DFT results

## TaCr2 in Fd-3m, No. 227
optB88-vdW results
volume per atom: 14 Å³ per atom
experiment: TaCr2 (P63/mmc): volume 14.11 Å³/atom (diffraction)

## Cr2CdC in Cm, No. 8, up-up-down spin configuration
LDA results
remark: doubtful
volume per atom: 12 Å³ per atom

## ZrMn2 in Fd-3m, No. 227
r2SCAN results
volume per atom: 15 Å³ per atom

## Co3PtAl2 in Cm
HSE06 results
remark: doubtful
volume per atom: 13 Å³ per atom

## WZn6 in Fm-3m, No. 225
HSE06 results
volume per atom: 16 Å³ per atom

## Cu4Zn5 in I4/mmm, No. 139, (001) plane strained biaxially by +1%
PBEsol results
volume per atom: 13 Å³ per atom

## NaRhF6 in R-3, No. 148
SevenNet-l3i5 (machine-learned potential) results
volume per atom: 16 Å³ per atom

## Nb3C2 in Cmcm, No. 63
PBEsol results
volume per atom: 12 Å³ per atom

## BaGe2Te3 in P-3m1
PET-MAD-S 1.6 (machine-learned potential) results
volume per atom: 32 Å³ per atom

## WMoO6 in P4/mmm, No. 123, pressure: 2.5 GPa
r2SCAN results
volume per atom: 14 Å³ per atom

## LuGa2Al4P7 in Imm2, No. 44, pressure: 2 GPa
r2SCAN results
volume per atom: 21 Å³ per atom

## Sr4AuZn3 in Pmm2
HSE12 results
volume per atom: 32 Å³ per atom

## Mn2Au4Pd3 in C2/m, No. 12
HSE06 results
remark: not the ground state
volume per atom: 16 Å³ per atom

## Ni2PdCuSn4 in P-3m1, No. 164
HSE06 results
volume per atom: 18 Å³ per atom

## Mg2CuScSe4 in I-4, No. 82, pressure: 6 GPa
r2SCAN results
volume per atom: 23 Å³ per atom

## strontium trisulfide in P-421m, No. 113
vdW-DF3-opt2 results
volume per atom: 22 Å³ per atom

## Ti2TaSn in P42/mmc, No. 131, (001) plane strained biaxially by -2%
PBEsol results
volume per atom: 17 Å³ per atom

## Mg3Lu4Al in P4/mmm, No. 123, (001) plane strained biaxially by +1.2%
HSE06 results
volume per atom: 25 Å³ per atom

## Pt2PdMn3 in P3m1, No. 156, antiferromagnetic order between adjacent (11-20) planes
PBEsol results
volume per atom: 14 Å³ per atom

## Mo4WAl in C2/m, +2% biaxial strain in the (001) plane
EAM (force field) results
volume per atom: 16 Å³ per atom

## YNi2Sb in P63/mmc, No. 194
PET-OMat-S (machine-learned potential) results
volume per atom: 18 Å³ per atom

## TaCu3 in Fm-3m, No. 225
TM results
volume per atom: 13 Å³ per atom

## A15 Nb3Si in Pm-3n, No. 223
r2SCAN results
volume per atom: 17 Å³ per atom
experiment: Nb3Si (Pm-3m): volume 18.79 Å³/atom (diffraction)

## Cr2Al in P-3m1, No. 164, spin spiral, turn angle 120°
LDA results
volume per atom: 12 Å³ per atom

## ZrTiS4 in C2/m, No. 12
LDA results
volume per atom: 20 Å³ per atom

## C10H6O6 in C2/c, at 1.5 GPa
r2SCAN+D4 results
volume per atom: 9 Å³ per atom
experiment: C10H6O6 (C2/c) at ambient pressure: volume 10.47 Å³/atom (296 K, diffraction)

## Mg2Sc2Au in I4/mmm, No. 139
PBEsol results
volume per atom: 21 Å³ per atom

## Zr3IrCoNiAl3 in P-62c, No. 190
PBEsol results
volume per atom: 16 Å³ per atom

## wolframite-type NiMoO4 in P2/c, at 20 GPa
PBEsol results
volume per atom: 9 Å³ per atom

## TiSnO4 in P212121
HSE06 results
volume per atom: 12 Å³ per atom

## CoCu3 in Pm-3m, No. 221, magnetic configuration: parallel
BEEF-vdW results
volume per atom: 12 Å³ per atom

## InAl5As3P3 in P3m1, at 3 GPa
CHGNet 0.3.0 (machine-learned potential) results
volume per atom: 22 Å³ per atom